{"compound": "tetragonal PbTiO3", "space_group": "P4mm", "system": "+1.6% biaxial strain in the (001) plane", "method": "HSE03", "calculated smallest direct gap [eV]": 2.931}
{"compound": "gamma-Cu3Sn", "system": "at 3 GPa", "method": "WC", "remark": "doubtful: it includes the strain energy of another functional's geometry", "enthalpy relative to the Pmmn structure [meV/atom]": 62.82}
{"compound": "Al4PN3", "space_group": "#215", "method": "PET-OMAD-S (machine-learned potential)", "bulk modulus [GPa]": 158}
{"compound": "CoIrNi2Si4", "space_group": "#6", "method": "PBEsol", "density [g/cm³]": 8.070, "mean distance to the nearest neighbour [Å]": 2.292, "lattice constant a [Å]": 5.247, "lattice constant b [Å]": 3.244, "lattice constant c [Å]": 5.813, "β of the conventional cell [°]": 90.20}
{"compound": "anatase (TiO2)", "system": "+1% (001) biaxial strain", "method": "PET-MAD-S 1.6 (machine-learned potential)", "volume [Å³ per atom]": 11.4, "experimental value": "unstrained TiO2 (I41/amd): volume 11.36 Å³/atom (diffraction)"}
{"compound": "bcc Fe", "method": "PBE", "elastic Debye temperature [K]": 467.6, "experimental value": "Debye temperature 457 K (bcc, 0 K, calorimetric)"}
{"compound": "ThTe3", "system": "sheet", "method": "HSE06", "ionization potential [eV]": 6.00}
{"compound": "kappa-Al2O3", "method": "PBE", "longest distance from O to its first shell of neighbours [Å]": 2.273}
{"compound": "Pd2SiGe", "space_group": "Pmc21", "method": "PBE", "volume [Å³ per atom]": 15.8}
{"compound": "Cs2ZrF4I2", "space_group": "#123", "method": "vdW-DF-C09", "density of states at the Fermi level [states/eV per atom]": 0.502}
{"compound": "HfNbTi2Si4", "space_group": "Pmmm", "method": "PBEsol", "density of states within about 0.2 eV of the Fermi level [states/eV per atom]": 0.568}
{"compound": "simple cubic Ge", "space_group": "#221", "method": "PET-MAD-S 1.6 (machine-learned potential)", "longitudinal speed of sound in a polycrystal [km/s]": 4.394, "transverse speed of sound in a polycrystal [km/s]": 2.444, "elastic Debye temperature [K]": 303.0, "experimental value": "Ge (Fd-3m): longitudinal speed of sound 5.5 km/s (single crystal), transverse speed of sound 3.18 km/s (298 K, quasi-isotropic); Ge (phase not stated): Debye temperature 374 K (low temperature limit)"}
{"compound": "Au4InBi", "space_group": "#146", "method": "PBEsol", "volume [Å³ per atom]": 20.1}
{"compound": "GaTe", "system": "sheet, +3% uniaxial strain in its plane, at right angles to a shortest lattice vector", "method": "r2SCAN", "electron affinity [eV]": 3.85}
{"compound": "C1b MnPtSn", "method": "PBEsol", "lowest optical phonon at the zone centre (negative if imaginary) [cm⁻¹]": 169.4}
{"compound": "Ti2WMoSi4", "space_group": "#25", "system": "-3% (001) biaxial strain", "method": "PBEsol", "density of states within about 0.2 eV of the Fermi level [states/eV per atom]": 0.479, "energy relative to the unstrained cell [meV/atom]": 22.80, "mean in-plane stress, positive in tension [GPa]": -7.846}
{"compound": "GaBAs2", "space_group": "#160", "system": "at the lattice parameters of GaBP2", "method": "WC", "calculated band gap [eV]": 0.00}
{"compound": "LiInBiCl", "space_group": "P-6m2", "method": "PBE", "density [g/cm³]": 4.450, "mean distance to the nearest neighbour [Å]": 2.970, "lattice constant a [Å]": 5.144, "lattice constant c [Å]": 5.962, "mean distance from the Bi site to its 2 nearest neighbours [Å]": 2.970}
{"compound": "Sc2Ni2SnTe", "space_group": "#160", "method": "PBEsol", "shear modulus (Hill average) [GPa]": 66.07, "Young's modulus (Hill average) [GPa]": 164.3, "elastic constant C11 [GPa]": 194.4, "elastic constant C12 [GPa]": 63.63, "elastic constant C13 [GPa]": 63.32}
{"compound": "MnFePtNi", "space_group": "#99", "method": "r2SCAN", "mean Fermi velocity [10⁵ m/s]": 3.864, "spin polarisation near the Fermi level [%]": -56.46, "largest spin moment on one atom [μB]": 3.898}
{"compound": "IrCuAl2", "space_group": "P4/mmm", "method": "PET-MAD-S 1.6 (machine-learned potential)", "bulk modulus [GPa]": 154}
{"compound": "Ba2ZrSnO6", "space_group": "#123", "system": "+3.6% biaxial (110) strain at constant perpendicular cell length", "method": "LAK", "energy relative to the unstrained cell [meV/atom]": 38.79, "mean in-plane stress, positive in tension [GPa]": 11.12}
{"compound": "Ba3SnO4", "system": "2D sheet, uniaxially strained by +2% along a shortest lattice vector, transverse dimensions unchanged", "method": "LAK", "remark": "doubtful", "ionization potential [eV]": 3.72}
{"compound": "MnPtF6", "space_group": "#148", "method": "PET-OMat-S (machine-learned potential)", "remark": "not the ground state", "elastic constant C44 [GPa]": 32.34}
{"compound": "TiRuNi2Si8", "space_group": "#10", "method": "PBEsol", "calculated band gap [eV]": 0.00}
{"compound": "Ru", "method": "GFN1-xTB (tight binding)", "volume [Å³ per atom]": 14.1, "experimental value": "volume 13.57 Å³/atom (diffraction)"}
{"compound": "Na2NCl", "space_group": "P-6m2", "method": "r2SCAN", "density [g/cm³]": 2.145, "mean distance to the nearest neighbour [Å]": 2.351, "lattice constant a [Å]": 3.869, "lattice constant c [Å]": 11.40, "mean distance from the Cl site to its 6 nearest neighbours [Å]": 2.804}
{"compound": "ordered GaP0.5Sb0.5", "space_group": "#160", "system": "at the lattice parameters of Ga2PAs", "method": "PBE", "remark": "doubtful", "density of states within about 0.2 eV of the Fermi level [states/eV per atom]": 0.030}
{"compound": "MnVN2", "space_group": "#166", "system": "-2% axial strain in the [11-20] direction", "method": "PBE", "net moment [μB per atom]": 0.82}
{"compound": "WPtS2Se2", "space_group": "#12", "system": "at 1 GPa", "method": "r²SCAN+rVV10", "density of states within about 0.2 eV of the Fermi level [states/eV per atom]": 0.423}
{"compound": "MgNbC2", "space_group": "#123", "method": "MACE-MPA-0 (machine-learned potential)", "shear modulus (Hill average) [GPa]": 102.7, "Young's modulus (Hill average) [GPa]": 264.6, "elastic constant C11 [GPa]": 357.2, "elastic constant C12 [GPa]": 159.4, "elastic constant C13 [GPa]": 106.7, "elastic constant C33 [GPa]": 416.3}
{"compound": "Bi3Sb", "space_group": "#8", "method": "optB88-vdW", "remark": "doubtful", "density of states within about 0.2 eV of the Fermi level [states/eV per atom]": 0.087}